Calculated properties

r2SCAN meta-GGA gives the silver platinum gold oxide AgPtAuO2 (P2/m) (remark: the magnetic order is undecided) a largest atomic moment of 0.23 μB, a magnetisation of 0.02 T, a size of the spin polarisation at Fermi level of 16 % and a lead of parallel spins over the best other order of 0.0 meV per magnetic atom. r2SCAN+U gives SrCu2(BO3)2 (I-42m) a theoretical band gap of 2.06 eV. r2SCAN+U predicts that the nickel iron gallium oxide NiFeGaO4 (Imma) has a shear modulus of 80 GPa and a Young's modulus of 213 GPa. r2SCAN meta-GGA predicts that a cubic BaCoO3(211) slab has a surface energy of 0.47 J/m². r2SCAN meta-GGA predicts that the calcium hafnium oxide CaHf2O5 (P21/c) has a formation energy of -3.65 eV per atom. r2SCAN+U gives the nickel scandium rhodium oxide NiScRhO5 (Cc) a magnetic moment of 0.00 μB per atom. r2SCAN meta-GGA predicts that BeAlBO4 (Pnma) has an electronic permittivity by r2SCAN of 3.07. r2SCAN meta-GGA predicts that the barium osmium oxide Ba4Os3O12 (R-3m) has a formation energy of -2.11 eV per atom. r2SCAN meta-GGA gives the cobalt silicide CoSi9 (R-3m) a formation energy of -0.04 eV per atom. r2SCAN meta-GGA gives La2Fe2GaGe2Si (P1) a magnetic moment of 0.66 μB per atom. r2SCAN+rVV10 gives WOSe (Pnma) a formation energy of -1.32 eV per atom. r2SCAN+rVV10 gives CrSeS (C2/m) a formation energy of -0.70 eV per atom. r2SCAN meta-GGA gives Ba2Mn2Ni8Be5SiAs4 (I4/mmm) a bulk modulus of 96 GPa. r2SCAN+U gives MgCd2FeSn2O8 (Pmc21) a volume of 11.6 Å³ per atom. r2SCAN+U gives the rubidium uranium oxide RbU2O6 (P4mm) a bulk modulus of 147 GPa. MS2 predicts that intermetallic ZrPt3 (R-3m) has a volume of 15.9 Å³ per atom. When ZrPt3 (Pm-3m) is measured, the volume is 15.88 Å³/atom (diffraction). r2SCAN+rVV10 predicts that 1T-TiTe2 (P-3m1) has a volume of 27.3 Å³ per atom. In experiments on TiTe2 (P-3m1), the volume is 26.76 Å³/atom (diffraction). r2SCAN meta-GGA predicts that intermetallic Fe2Co3Sn (P4/nmm) has a largest atomic moment of 3.19 μB, a magnetisation of 1.68 T, a size of the spin polarisation at Fermi level of 96 % and a lead of parallel spins over the best other order of 139 meV per magnetic atom. r2SCAN meta-GGA predicts that CuAlSn2 (P21) has a density of 5.65 g/cm³, an energy above competing phases of 55 meV/atom, a cohesive energy of 3.57 eV/atom and a states at Fermi level of 0.12 per eV per atom. r2SCAN+U predicts that the nickel iron osmium oxide Ni2FeOsO6 (R3) has a magnetic moment of 0.20 μB per atom. r2SCAN meta-GGA gives the nickel aluminum oxide NiAl2O4 (I-42d) a largest atomic moment of 1.63 μB, a magnetisation of 0.00 T and a lead of parallel spins over the best other order of -6 meV per magnetic atom. r2SCAN meta-GGA predicts that the strontium scandium zirconium nitride SrScZrN3 (Pmmn) has a theoretical band gap of 0.44 eV. r2SCAN meta-GGA gives the yttrium titanium nitride Y2TiN2 (Pbcm) a magnetic moment of 0.00 μB per atom. r2SCAN meta-GGA predicts that intermetallic Sr2NiPd3 (R-3m) has a formation energy of -0.48 eV per atom. r2SCAN+rVV10 predicts that Mg3VN2Se2 (Pc) has a density of 3.97 g/cm³, an energy above competing phases of 73 meV/atom and a cohesive energy of 4.46 eV/atom. r2SCAN meta-GGA gives intermetallic BaZn3 (R-3m) (no spin) a volume of 24.4 Å³ per atom. r2SCAN meta-GGA gives the lanthanum yttrium hydride LaYH4 (P4/mmm) (remark: the crystal is unstable) an energy to give off H2 of 2.14 eV per molecule. r2SCAN meta-GGA predicts that ringwoodite (Mg2SiO4) has a magnetic moment of 0.00 μB per atom. r2SCAN meta-GGA gives Ba3Sn2 (P43212) a shear modulus of 16 GPa and a Young's modulus of 41 GPa. r2SCAN+rVV10 gives AgHgSe2 (R-3m) a volume of 21.6 Å³ per atom. a Pourbaix diagram predicts that mackinawite (FeS) (P4/nmm) (pH: 0) has a largest driving force to decompose in water at pH 0 from −0.2 to 0.2 V of 0.38 eV per atom, a largest share of its atoms other than O and H that dissolve or leave as gas at pH 0 from −0.2 to 0.2 V of 100 %, a volume of the solids with oxygen that it turns into where it is least stable at pH 0 from −0.2 to 0.2 V, over its own of 0.00 and a largest driving force per Fe atom to decompose in water at pH 0 from −0.2 to 0.2 V of 0.76 eV. r2SCAN+rVV10 gives Rh3SbTe5 (Cm) a magnetic moment of 0.00 μB per atom.